Task: estimate the HSEsol result for cubic perovskite PbSnO3 (space group Pm-3m, no. 221).
Answer: calculated band gap 3.06 eV
Measurements on PbSnO3 (Fd-3m) find a band gap of 2.8 eV (powder, UV-vis diffuse reflectance).

Q: What does LAK give for rhombohedral Ti2N (space group R-3m, no. 166)?
A: The density of states within about 0.2 eV of the Fermi level is 0.791 states/eV per atom and the mean Fermi velocity is 3.115 10⁵ m/s.

Task: estimate the DFT (LDA) result for WMoSe4 (space group P-6m2) (-1.2% biaxial strain in the (0001) plane) (remark: without LO-TO splitting).
Answer: highest zone-center phonon 353 cm⁻¹

Task: estimate the DFT-PBEsol result for monoclinic Zr3Ti4N7 (space group C2/m, no. 12) (ε_[001] = -1.6%, uniaxial).
Answer: density of states within about 0.4 eV of the Fermi level 0.394 states/eV per atom, energy relative to the unstrained cell 4.149 meV/atom and uniaxial stress, positive in tension -7.957 GPa

Task: estimate the rev-vdW-DF2 result for WTiS2Se2 (space group P3m1) (at 1.5 GPa).
Answer: density of states within about 0.2 eV of the Fermi level 0.318 states/eV per atom

Q: What does SevenNet-0 (machine-learned potential) give for tetragonal La3Si2N3O4 (space group I-4m2, no. 119) (remark: without LO-TO splitting)?
A: The highest zone-center phonon is 993 cm⁻¹.

Q: What does DFT-PBEsol give for trigonal VSiC2 (space group P3m1, no. 156)?
A: The lattice constant a is 3.107 Å, the lattice constant c is 10.34 Å, the density is 3.959 g/cm³ and the mean distance to the nearest neighbour is 1.897 Å.

Q: What does rev-vdW-DF2 give for trigonal Ga8N5As3 (space group P3m1, no. 156)?
A: The volume is 17.9 Å³ per atom.

Q: What does DFT-r2SCAN give for W4S7Se (space group P3m1)?
A: The hole mass (harmonic mean over directions) is 0.849 m_e.

Q: What does DFT-PBEsol give for rhombohedral Sc2In2Al3N7 (space group R3m, no. 160) (-3% (0001) biaxial strain, out-of-plane dimension fixed)?
A: The hole mass (harmonic mean over directions) is 0.607 m_e, the energy relative to the unstrained cell is 35.30 meV/atom and the mean in-plane stress, positive in tension is -19.13 GPa.

Task: estimate the DFT (LDA) result for a 2D form of BiAsS3.
Answer: ionization energy 6.38 eV

Q: What does PET-MAD-S 1.6+D3(BJ) (machine-learned potential) give for rhombohedral ScSbI6 (space group R3, no. 146)?
A: The elastic constant C44 is 5.28 GPa and the Poisson's ratio (Hill average) is 0.235.

Q: What does SevenNet-0 (machine-learned potential) give for monoclinic Ca2TeO5 (space group C2/c, no. 15)?
A: The volume is 13.3 Å³ per atom.

Q: What does SevenNet-l3i5 (machine-learned potential) give for Ag6CS (space group P-6m2)?
A: The formation energy is 0.60 eV per atom.

Q: What does PET-MAD-S 1.6 (machine-learned potential) give for Ag6STeCl2 (space group C2) (remark: doubtful: it relaxed to a cell whose proportions differ from the given one's by over 8%; without LO-TO splitting)?
A: The highest zone-center phonon is 293 cm⁻¹.

Q: What does DFT-PBE give for trigonal InGaAsSb (space group P3m1, no. 156)?
A: The lattice constant a is 4.372 Å, the lattice constant c is 7.207 Å, the density is 5.306 g/cm³ and the mean distance to the nearest neighbour is 2.595 Å.

Q: What does MACE-MPA-0 (machine-learned potential) give for Pt2ZnAg (space group P4/mmm) (-1% biaxial strain in the (001) plane) (remark: without LO-TO splitting)?
A: The highest zone-center phonon is 179 cm⁻¹.

Q: What does DFT-PBEsol give for cubic TaC?
A: The formation energy is -0.68 eV per atom.
In the lab, TaC (Fm-3m) shows a formation enthalpy of -34 kcal/mol (cubic face-centered).

Task: estimate the DFT-r2SCAN result for KLaSiS4 (space group P21/m) (-1.5% uniaxial strain along [100]).
Answer: calculated band gap 3.14 eV

Q: What does DFT-PBEsol give for Cd2HgZnTe4 (space group P3m1) (P3m1 order with 30% unlike pairs)?
A: The energy relative to the P3m1 order with 20% unlike pairs is 0.383 meV/atom.

Task: estimate the DFT-PBE result for tetragonal BaFe2PAs (space group I4mm, no. 107).
Answer: volume 19.2 Å³ per atom

Q: What does DFT-PBEsol give for rhombohedral TiBiAl2O6 (space group R3, no. 146)?
A: The formation energy is -2.51 eV per atom.

Q: What does DFT-PBE give for a 2D form of ordered GaSe0.5S0.5 (+4% equibiaxial in-plane strain)?
A: The lowest optical phonon at the zone centre (negative if imaginary) is 60.28 cm⁻¹.

Task: estimate the DFT-PBE result for trigonal Cd3SSe2 (space group P3m1, no. 156).
Answer: formation energy -0.62 eV per atom